First-principles data

HISS+SOC predicts that the yttrium carbide YC in P6_3/mmc, No. 194 has a volume per atom of 16.6 Å³ per atom.

PET-OMat-S+D3(BJ) (machine-learned potential) gives the zirconium tin sulfide ZrSn2S6 in P-31m, No. 162 (33% unlike-species pairs, P-31m ordering) a single-crystal elastic constant C44 of 11.62 GPa, a maximum zone-centre vibrational frequency of the computational cell of 357.1 cm^-1, a relative energy vs. the P-31m ordering with 67% heteroatomic pairs of -40.97 meV/atom and an isotropic Poisson ratio (VRH) of 0.254.

DFT (PBEsol) predicts that In2Al3AsP4 in R3m, No. 160 has a compression modulus of 75 GPa.

MACE-MPA-0 (machine-learned potential) gives BaSrLiRuO6 in F-43m a formation energy of -2.01 eV atom⁻¹.

DFT (PBEsol) predicts that intermetallic NbVRu4Zn2 in P4/mmm, No. 123 (uniaxial [110] strain of -1%) has a calculated energy gap of 0.00 eV.

PET-OMAD-S (machine-learned potential) gives intermetallic ZrTa3Ga2 in Fmm2, No. 42 a Hill shear modulus of 90.05 GPa, an E_VRH of 226.8 GPa, an isotropic Poisson ratio (VRH) of 0.259, an isotropic aggregate V_P of 4.724 km s⁻¹, an aggregate shear-wave velocity V_S of 2.693 km s⁻¹ and a Debye temperature from elastic constants of 344.9 K.

DFT (r2SCAN) gives intermetallic ZrPt7 in Fm-3m, No. 225 a volume per atom of 15.8 Å³ per atom.

PBEsol+DMFT predicts that intermetallic Co2Pt3Ni2 in I4mm, No. 107 has a maximum long-time d-shell magnetic moment in the paramagnetic phase of 1.455 Bohr magnetons, a max. d-shell μ_inst of 1.843 Bohr magnetons and a quasiparticle mass renormalisation of 2.915.

HISS predicts that the calcium carbide Ca3C in Cmme, No. 67 has a volume per atom of 29.8 Å³ per atom.

N12 gives intermetallic SrY4Ag5 in P4/mmm, No. 123 a formation energy of -0.22 eV atom⁻¹.

DFT (r2SCAN) predicts that the cesium gold arsenide Cs2AuAs in Cmcm, No. 63 has an electron effective mass of 0.42 m₀.

DFT (r2SCAN) predicts that the strontium manganese antimonide SrMnSb2 in P4/nmm, No. 129 (+1.5% biaxial (001) strain at constant perpendicular cell length) has a max. atomic spin moment m_s of 4.298 Bohr magnetons, a strain energy of 4.538 meV/atom and a direction-averaged in-plane stress σ_ip (positive for tension) of 1.650 GPa. Experimentally, unstrained SrMnSb2 (orthorhombic Pnma) has an ordered moment of 4 μB (single crystal, for Mn, 80 K, single-crystal neutron diffraction).

DFT (PBEsol) predicts that Al2Zr2TeSe in P4mm, No. 99 (ε_biax = -1% in the (110) plane) has an average DOS within approximately ±0.2 eV of the Fermi level of 0.707 states/eV per atom, a strain energy of 1.188 meV/atom and a direction-averaged in-plane stress σ_ip (positive for tension) of -0.580 GPa.

EV93 predicts that Ni3AuAl2 in P6/mmm (on the lattice of Ni3AuIn2) (remark: doubtful) has a magnetization M of 0.04 Bohr magnetons per atom.

r2SCAN+D3(BJ)-ATM predicts that C10H6Br2AgI4N2 in P-1, No. 2 (pressure: 3 GPa) has a volume per atom of 15.6 Å³ per atom.

EV93 gives the titanium ruthenium oxide TiRuO3 in R3c, No. 161 an electron effective mass of 1.53 m₀.

hybrid DFT (HSE06) gives intermetallic LaPdCuCd in R3m, No. 160 an average DOS within approximately ±0.2 eV of the Fermi level of 0.452 states/eV per atom and an average electron speed at the Fermi level of 6.346 10⁵ m/s.

DFT (PBEsol) gives Ga4AlN2As3 in R3m, No. 160 (uniaxial [1-100] strain of +2%) an average DOS within approximately ±0.2 eV of the Fermi level of 0.070 states/eV per atom, a strain energy of 1.982 meV/atom and a uniaxial stress (tension positive) of 1.678 GPa.

DFT (PBEsol) predicts that fct FePt has a volume per atom of 13.5 Å³ per atom. In the lab, FePt (P4/mmm) shows a volume of 13.70 Å³/atom (diffraction).

r2SCAN+D3(BJ) gives C5H4P2O3Se2 in P-1, No. 2 a directionally averaged hole effective mass (harmonic mean) of 2.014 m₀.

LDA+SOC gives Li2ThBi2 in P-3m1 a volume per atom of 27.0 Å³ per atom.

rSCAN predicts that the barium osmium phosphide Ba2OsP2 in I4/mmm, No. 139 (pressure: 4 GPa) has a spin polarization around the Fermi energy of -37.28 % and a max. atomic spin moment m_s of 0.318 Bohr magnetons.

DFT (r2SCAN) predicts that the calcium magnesium copper antimonide CaMgCu2Sb2 in P-3m1, No. 164 has a calculated energy gap of 0.00 eV.

r2SCAN+rVV10 gives Ta2WVTe8 in P3m1 (+1.6% biaxial strain in the (0001) plane) a strain along the (0001) plane normal of -1.270 %.